{"compound": "tetragonal Rh2V", "space_group": "No. 139", "system": "on the lattice of CrRh2", "method": "PBEsol", "elastic Debye temperature [K]": 477.0}
{"compound": "trigonal Fe4ZrHf", "space_group": "No. 164", "method": "optB88-vdW", "density of states within about 0.4 eV of the Fermi level [states/eV per atom]": 0.892, "spin polarisation near the Fermi level [%]": -10.89, "largest spin moment on one atom [μB]": 1.883}
{"compound": "ZrTeFI", "space_group": "R3m", "system": "on the lattice of ZrTeHI", "method": "HISS", "computed smallest direct gap [eV]": 0.991, "hole mass (harmonic mean over directions) [m_e]": 0.490}
{"compound": "Zr2WAu", "space_group": "P4/mmm", "method": "PBEsol", "formation energy [eV/atom]": -0.27}
{"compound": "hexagonal trititanium aluminide (Ti3Al)", "space_group": "No. 194", "system": "-2.4% biaxial strain in the (10-10) plane", "method": "HSE06", "energy relative to the unstrained cell [meV/atom]": 13.73, "mean in-plane stress, positive in tension [GPa]": -6.130}
{"compound": "rhombohedral Al3In2P5", "space_group": "No. 160", "method": "LDA", "computed smallest direct gap [eV]": 1.386}
{"compound": "tetragonal Ga4Cu2VZr", "space_group": "No. 99", "system": "-1.5% uniaxial strain along [100]", "method": "PET-OMat-S (machine-learned potential)", "volume [Å³/atom]": 15.5}
{"compound": "orthorhombic AuAg3Ti3", "space_group": "No. 63", "system": "Cmcm order with 44% unlike pairs", "method": "PBEsol", "magnetic moment [μB/atom]": 0.07}
{"compound": "NbIr", "space_group": "P4/mmm", "system": "-2% uniaxial strain along [001]", "method": "GW (G₀W₀@PBEsol)", "density of states within about 0.2 eV of the Fermi level [states/eV per atom]": 0.778, "mean Fermi velocity [10⁵ m/s]": 6.310}
{"compound": "monoclinic ZrMgK2Se3S", "space_group": "No. 12", "system": "C2/m order with 44% unlike pairs", "method": "LDA", "computed band gap [eV]": 0.78}
{"compound": "W2O5", "space_group": "C2/c", "system": "-1% biaxial strain in the (001) plane", "method": "r2SCAN", "volume [Å³/atom]": 11.6}
{"compound": "triclinic Mo2MgCaN6", "space_group": "No. 1", "method": "SCAN", "electron effective mass [m_e]": 0.81}
{"compound": "hexagonal WCoAs2", "space_group": "No. 194", "method": "MACE-MPA-0 (machine-learned potential)", "shear modulus (Hill average) [GPa]": 71.78, "Young's modulus (Hill average) [GPa]": 188.7, "elastic constant C11 [GPa]": 211.1, "elastic constant C12 [GPa]": 111.0, "elastic constant C13 [GPa]": 159.3, "elastic constant C33 [GPa]": 319.0}
{"compound": "monoclinic C4H7N3Te2", "space_group": "No. 14", "method": "r2SCAN+D3(BJ)", "remark": "doubtful: the cells may differ in a second way, such as a distortion that only some of them made, so their differences needn't come from the stated change", "computed band gap [eV]": 0.82}
{"compound": "orthorhombic aluminum tetraoxycarbide (Al4CO4)", "space_group": "No. 36", "system": "+0.5% uniaxial strain along [001]", "method": "r2SCAN+D4", "volume [Å³/atom]": 12.3, "experimental value": "unstrained Al4CO4 (Cmc21): volume 12.46 Å³/atom (diffraction)"}
{"compound": "zinc aluminate spinel", "method": "HSE06", "lattice constant a [Å]": 8.089, "density [g/cm³]": 4.601, "mean distance to the nearest neighbour [Å]": 1.919, "shortest distance from Al to its first shell of neighbours [Å]": 1.913, "longest distance from Al to its first shell of neighbours [Å]": 1.913, "experimental value": "a = 8.085 Å (gahnite, spinel, 299 K, X-ray diffraction), density 4.62 g/cm³ (gahnite, 298 K, specific gravity)"}